{"formula": "ZrMoS4", "sg": "P-6m2", "case": "+2% biaxial strain in the (0001) plane", "xc": "GFN1-xTB (tight binding)", "remark": "doubtful: it relaxed to a cell whose proportions differ from the given one's by over 8%", "average volume per atom [A^3/atom]": 20.1}
{"formula": "LiScF4", "sg": "R-3m", "xc": "SevenNet-0 (machine-learned potential)", "average volume per atom [A^3/atom]": 11.5}
{"formula": "Cd₆S₃SeTe₂", "sg": "P3m1, no. 156", "case": "uniaxial strain ∥ [11-20]: -1.5%", "xc": "PBEsol", "average volume per atom [A^3/atom]": 28.2}
{"formula": "Ge3Si", "sg": "R3m", "xc": "PBE", "average volume per atom [A^3/atom]": 23.0}
{"formula": "ZrHf₄C₂N₃", "sg": "Imm2, no. 44", "case": "under biaxial strain of -1% in the (001) plane", "xc": "MACE-MPA-0 (machine-learned potential)", "average volume per atom [A^3/atom]": 11.9}
{"formula": "Ta", "sg": "I4/mmm", "xc": "PET-OMat-S (machine-learned potential)", "average volume per atom [A^3/atom]": 18.7, "measured": "Ta (P-421m): volume 18.41 Å³/atom (diffraction)"}
{"formula": "khatyrkite (CuAl₂)", "case": "pressurized to 9 GPa", "xc": "PBE+D3(BJ)", "average volume per atom [A^3/atom]": 13.3, "measured": "CuAl2 (I4/mcm) at ambient pressure: volume 14.96 Å³/atom (diffraction)"}
{"formula": "Co2BeGa", "sg": "Fm-3m", "xc": "PBEsol", "average volume per atom [A^3/atom]": 10.1}
{"formula": "wurtzite ZnTe", "xc": "MACE-MPA-0 (machine-learned potential)", "average volume per atom [A^3/atom]": 29.9, "measured": "volume 27.59 Å³/atom (diffraction)"}
{"formula": "TiCdO₂Se", "sg": "P4/mmm, no. 123", "xc": "MACE-MPA-0 (machine-learned potential)", "average volume per atom [A^3/atom]": 16.0}
{"formula": "ordered InAs₀.₂₅Sb₀.₇₅", "sg": "P-43m, no. 215", "xc": "PET-OMat-S (machine-learned potential)", "average volume per atom [A^3/atom]": 34.7}
{"formula": "RhMnGe", "sg": "P-62m, no. 189", "case": "uniaxial strain ∥ [1-100]: -3%", "xc": "SevenNet-l3i5 (machine-learned potential)", "average volume per atom [A^3/atom]": 14.9, "measured": "unstrained RhMnGe (Ima2): volume 14.71 Å³/atom (diffraction)"}
{"formula": "CoRuSi₄", "sg": "R-3m, no. 166", "xc": "optB86b-vdW", "average volume per atom [A^3/atom]": 13.9}
{"formula": "Cd3Se2Te", "sg": "Imm2", "xc": "PBEsol", "average volume per atom [A^3/atom]": 30.2}
{"formula": "ordered PbZr₀.₅Ti₀.₅O₃", "sg": "I4/m, no. 87", "xc": "PBE+U", "average volume per atom [A^3/atom]": 13.5}
{"formula": "ordered Hf₀.₂₅Ti₀.₇₅Si₀.₅Ge₀.₅", "sg": "Pm, no. 6", "xc": "r2SCAN", "average volume per atom [A^3/atom]": 16.0}
{"formula": "perovskite MgKF₃", "case": "under biaxial strain of +3% in the (001) plane", "xc": "PBEsol", "average volume per atom [A^3/atom]": 13.2, "measured": "unstrained MgKF3 (Pm-3m): volume 12.70 Å³/atom (diffraction)"}
{"formula": "WZ AlAs", "case": "under biaxial strain of +1.5% in the (0001) plane", "xc": "SevenNet-0 (machine-learned potential)", "average volume per atom [A^3/atom]": 24.1, "measured": "unstrained AlAs (F-43m): volume 22.67 Å³/atom (diffraction)"}
{"formula": "InAuSbCl", "sg": "R3m, no. 160", "case": "pressurized to 1.5 GPa", "xc": "PET-OMat-S (machine-learned potential)", "average volume per atom [A^3/atom]": 27.7}
{"formula": "ScInN2", "sg": "R-3m", "xc": "PBE", "average volume per atom [A^3/atom]": 12.3}
{"formula": "cubic PbHfO3", "sg": "Pm-3m", "xc": "SCAN", "average volume per atom [A^3/atom]": 13.8, "measured": "PbHfO3 (Pbam): volume 13.97 Å³/atom (diffraction)"}
{"formula": "SrCd2P2", "sg": "P-3m1", "xc": "LDA", "average volume per atom [A^3/atom]": 22.2}
{"formula": "Sn₄InPdY₂", "sg": "P4/mmm, no. 123", "xc": "PBEsol", "average volume per atom [A^3/atom]": 22.8}
{"formula": "Ba₃B₆Ge₂O₁₆", "sg": "P-1, no. 2", "case": "under biaxial strain of -2% in the (001) plane", "xc": "PET-OMAD-S (machine-learned potential)", "average volume per atom [A^3/atom]": 11.5, "measured": "unstrained Ba3B6Ge2O16 (P-1): volume 11.74 Å³/atom (293 K, diffraction)"}
{"formula": "CeB₆", "sg": "Pm-3m, no. 221", "case": "uniaxial strain ∥ [111]: +1%", "xc": "SevenNet-l3i5 (machine-learned potential)", "average volume per atom [A^3/atom]": 10.0, "measured": "unstrained CeB6 (Pm-3m): volume 10.11 Å³/atom (100 K, diffraction)"}
{"formula": "alpha-MgH₂", "case": "pressurized to 8 GPa", "xc": "CHGNet 0.3.0 (machine-learned potential)", "average volume per atom [A^3/atom]": 9.1, "measured": "MgH2 (P42/mnm) at ambient pressure: volume 10.27 Å³/atom (diffraction)"}
{"formula": "ordered Ge₀.₅Si₀.₅O₂", "sg": "Cmmm, no. 65", "xc": "WC", "average volume per atom [A^3/atom]": 8.7}
{"formula": "AlB5N6", "sg": "Amm2", "case": "at 2 GPa", "xc": "rev-vdW-DF2", "average volume per atom [A^3/atom]": 9.1}
{"formula": "AgPt₂IrMo₄", "sg": "Pmm2, no. 25", "case": "under biaxial strain of +0.75% in the (001) plane", "xc": "PBE", "average volume per atom [A^3/atom]": 15.6}
{"formula": "ordered Al₀.₅Ga₀.₅F₃", "sg": "R-3, no. 148", "case": "under biaxial strain of +1.5% in the (0001) plane", "xc": "PBE", "average volume per atom [A^3/atom]": 12.3}
{"formula": "PbFCl-type BaFI", "xc": "PBEsol", "average volume per atom [A^3/atom]": 27.7, "measured": "volume 28.74 Å³/atom (diffraction)"}
{"formula": "Hf₃SSe₅", "sg": "R3, no. 146", "case": "under biaxial strain of +0.5% in the (0001) plane", "xc": "r²SCAN+D3(BJ)", "average volume per atom [A^3/atom]": 24.8}